Calculated properties

InScO3 (R32) | PBEsol | calculated band-gap energy 2.9 eV
VTiO4 (I-4m2), (100) slab, d_slab = 3.8 Å | PBE | WF 4.7 eV
ordered ZnZr0.5Ti0.5O3 (C2/m) | PW91 | calculated band-gap energy 2.4 eV
Li2TaNbO6 (R3) | PBEsol | calculated widest band gap in the vicinity of the Fermi level 3.512 eV | calculated E_LUMO − E_HOMO 3.512 eV
InGaPAs (Cm), neutral P-on-As antisite (next to 1 Ga and 3 In), 36-atom cell, from the pure elements | PET-OMAD-S (machine-learned potential) | ΔE_f -0.1 eV
SnO (Pmn21), freestanding sheet, 3-layer stack | SCAN | ionization potential 5.3 eV [lab value: SnO (P4/nmm): ionisation energy 4.65 eV (film, p-type, measured in air, photoelectron spectroscopy in air)]
Na3BP2 (P21/c), Se-on-P substitution (Se_P) (site 2 of 2), substituted fraction x = 1/8 | PBE | a 6.814 Å | b 9.725 Å | lattice parameter c 9.224 Å | average distance from the dopant site to its nearest neighbor 1.950 Å | volume change per atom 1.832 %
Si4GeC3 (P-43m), neutral interstitial C (C_i), periodic cell with 32 atoms | r²SCAN (remark: doubtful) | DOS within ~0.4 eV of E_F 0.180 states/eV per atom
ordered Al0.25Ga0.75As (Pm-3m) | PBE (remark: doubtful: it includes the strain energy of another functional's geometry) | enthalpy of mixing ΔH_mix from the Fm-3m end members AlAs and GaAs 4.659 meV per atom
Bi4P4Te3S3 (P2/m) | AM05 | DOS within ~0.4 eV of E_F 0.404 states/eV per atom
HgKRbO2 (Cmcm) | PBEsol | average volume per atom 23 Å3/atom
Bi2Mg2Sr (P-3m1), (11-20) slab, d_slab = 9.6 Å | PBE | ionization potential 4.0 eV
Cs2SiCl5F (I4mm) | r²SCAN | enthalpy of mixing ΔH_mix from the Fm-3m end members Cs2SiF6 and Cs2SiCl6 5.765 meV per atom
Pd2NiCs2Se4 (Fmmm) | PBE | formation energy from the elements -0.7 eV/atom
TiMo2NbN4 (P2/m), W-on-Mo substitution (W_Mo) (site 2 of 2), with 12.5% tungsten | rev-vdW-DF2 | DOS within ~0.4 eV of E_F 0.340 states/eV per atom
Sb2Se3 (Pnma) | PET-OMAD-S+D3(BJ) (machine-learned potential) | average volume per atom 25 Å3/atom [lab value: volume 27.09 Å³/atom (diffraction)]
W2Nb2CN3 (Pm), Mo-on-W substitution (Mo_W) (next to 2 C and 4 N), substituted fraction x = 1/6 | r2SCAN+rVV10 | DOS within ~0.4 eV of E_F 0.213 states/eV per atom
ordered ZnS0.8Te0.2 (I-4m2), (100) slab, d_slab = 3.9 Å | PBE (remark: doubtful: the cells may differ in a second way, such as a distortion that only some of them made, so their differences needn't come from the stated change) | electron affinity 3.2 eV
Ga2BAsSb2 (Imm2), (100) slab, d_slab = 4.0 Å | PBE+D3(BJ) | electron affinity 3.9 eV
L10 AuAg, (110) slab, d_slab = 10.3 Å | PET-OMat-S (machine-learned potential) | surface energy σ 0.8 J m⁻²
ordered HfGe0.5Si0.5O4 (I-4), neutral vacancy on the O sublattice (V_O) (next to 1 Si), pure-element reservoirs, 24-atom supercell | PBE (remark: doubtful: it includes the strain energy of another functional's geometry) | ΔE_f 5.6 eV
4H-SnS2 (P63mc), freestanding sheet, 3-layer stack | LDA (remark: doubtful) | ionization potential 6.7 eV [lab value: SnS2 (P-3m1): ionisation energy 6.44 eV (single crystal, 300 K, slight surface contamination, possible band bending, XPS)]
CsI, film with its surfaces parallel to the (110) planes, approximately 10 Å thick, with K on the outermost Cs sites | PBE | electron affinity 2.3 eV
ordered Mg0.5Zn0.5O (P4/mmm), Bi-on-Zn substitution (Bi_Zn), 1-in-8 doping, with +3% equibiaxial strain parallel to (001) | PBE | substitutional energy 3.9 eV